Calculated properties

Crystal  Symmetry  Case  Theory  Remark  Result  observed
Al2O6Sr3  P2_1/c  -  HSE06  -  calculated min. direct gap 5.32 eV; ρ_calc 4.08 g/cm^3; formation energy with respect to competing phases 6 meV atom⁻¹  Al2O6Sr3 (Pa-3): band gap = 6.3 eV
InOsRuTa  F-43m  -  HSE06  -  calculated min. direct gap 0.73 eV  -
AlGaO3  R3c  -  HSE06  -  calculated min. direct gap 5.97 eV; calculated band gap including spin-orbit coupling 5.88 eV  AlGaO3 (alloy, R-3c): band gap = 6.45 eV (film, XPS energy-loss onset)
Ru8Ga4Sn9  C2/c  -  HSE06  -  calculated min. direct gap 0.32 eV  -
RbGe  P-43n  -  HSE06  -  calculated min. direct gap 1.68 eV  -
Tl8Al6Si6O24ClF  P23  -  HSE06  -  calculated min. direct gap 4.72 eV  -
CaCuFTe  P4/nmm  -  HSE06  -  calculated min. direct gap 2.74 eV  -
ordered DyAlTe0.5Se2.5  Amm2  -  HSE06  4f levels left out  calculated min. direct gap 1.07 eV  -
BiRhSe  Pbca  -  HSE06  -  calculated min. direct gap 0.80 eV  -
BaMgMn2O6  P-31m  -  HSE06  -  calculated min. direct gap 4.20 eV  -
AlF6LiMn  P321  -  r2SCAN+U  -  calculated min. direct gap 5.27 eV  -
InSbSe4Tl2  R-3m  -  HSE06  -  calculated min. direct gap 0.44 eV  -
CdSb-type AsZn  -  -  HSE06  -  calculated min. direct gap 1.37 eV; ρ_calc 5.91 g/cm^3; formation energy with respect to competing phases 27 meV atom⁻¹  -
ordered Sb2Se2.5S0.5  R-3m  -  HSE06  -  calculated min. direct gap 0.29 eV  -
Cu2Nb2O12Ti3  P2_1/c  spin polarisation off  HSE06  -  calculated min. direct gap 2.02 eV; ρ_calc 4.68 g/cm^3  -
BeGeLi2S4  Pna2_1  -  HSE06  -  calculated min. direct gap 3.71 eV; calculated band gap including spin-orbit coupling 3.70 eV  -